Calculated properties

Within PBEsol, TaMo3N4 (space group P-6m2) (remark: without LO-TO splitting) is found to have a highest phonon wavenumber at q = 0 (without LO–TO splitting) of 634 1/cm.
When KO3Br (R3m) is measured, the formation enthalpy is -86 kcal/mol (single crystal, 298 K). Within SevenNet-l3i5 (machine-learned potential), KO3Br (space group R3m) is found to have an E_f of -0.67 eV per atom.
In experiments on AlP (F-43m), the thermal conductivity is 0.9 W/(cm K), or 90 W/(m K) (300 K). B3 AlP was studied in PBEsol, where its lattice thermal conductivity at 300 K, averaged over x, y and z equals 86.41 W/m-K and its mean κ_lat of the monoisotopic crystal at T = 300 K equals 86.41 W/m-K.
hexagonal close-packed Mg (+4.5% isotropic strain within the (10-10) plane) was studied in PBE, where its electronic density of states near the Fermi level (within about 0.2 eV) equals 0.419 states/eV per atom, its average electron speed at the Fermi level equals 10.11 10⁵ m/s, its intraband plasma frequency ωp (isotropic average) equals 8.051 eV, its (ρλ)_avg over directions equals 9.388 10⁻¹⁶ Ω m² and its direction-averaged in-plane stress σip (positive for tension) equals 2.320 GPa.
Experiment gives SrCl2 (Fm-3m) a = 6.977 Å (fluorite type) and a density of 3.052 g/cm³ (fluorite, 300 K, X-ray density). Within PBEsol, fluorite-type SrCl2 (space group Fm-3m) is found to have a unit-cell edge length a of 6.905 angstrom, a mass per unit volume of 3.197 g/cm³ and a mean distance to the closest neighbouring atom of 2.990 angstrom.
As measured, LiNbO3 (R3c) has a volume of 10.63 Å³/atom (293 K, diffraction). ferroelectric LiNbO3 was studied in PBE, where its atomic volume equals 10.9 Å^3/atom.
As measured, CaMg2 (P63/mmc) has a volume of 28.74 Å³/atom (293 K, diffraction). CaMg2 (space group P6/mmm) was studied in PBE, where its atomic volume equals 29.0 Å^3/atom.
Zr2TaNbN4 (space group P-6m2) was studied in PBE (remark: doubtful: it includes the strain energy of another functional's geometry), where its E_f equals -1.58 eV per atom.
When unstrained Mg2Si (Fm-3m) is measured, the highest zone-centre phonon is 266.9 cm⁻¹ (300 K, infrared-active TO mode). Within PBEsol, beta-Mg2Si (-1% isotropic strain within the (110) plane) (remark: without LO-TO splitting) is found to have a highest phonon wavenumber at q = 0 (without LO–TO splitting) of 297 1/cm.
When Ca (Fm-3m) at ambient pressure is measured, the volume is 43.34 Å³/atom (diffraction). Within PET-OMAD-S (machine-learned potential), α-Ca (1.5 GPa) is found to have an atomic volume of 37.5 Å^3/atom.
NaCl-type CaS (+2% uniaxial strain parallel to [001]) was studied in PBEsol+D3, where its directionally averaged hole effective mass (harmonic mean) equals 0.461 m0.
Within PBEsol, InAl2N3 (space group I-4m2) (-3% isotropic strain within the (001) plane) (remark: without LO-TO splitting) is found to have a highest phonon wavenumber at q = 0 (without LO–TO splitting) of 760 1/cm.
Within PBE, ordered Sc0.5In0.5N (space group R3m) (+2.25% uniaxial strain parallel to [11-20]) is found to have an atomic volume of 15.4 Å^3/atom.
SrMgO2 (space group P4/mmm) was studied in HSE06@PBE, where its calculated band-gap energy equals 3.52 eV.
La3ZnAg2 (space group P-3m1) was studied in PBEsol, where its atomic volume equals 26.1 Å^3/atom.
In experiments on Rb (Im-3m), the volume is 88.56 Å³/atom (90 K, diffraction). Rb (space group Im-3m) was studied in PBEsol, where its atomic volume equals 86.4 Å^3/atom.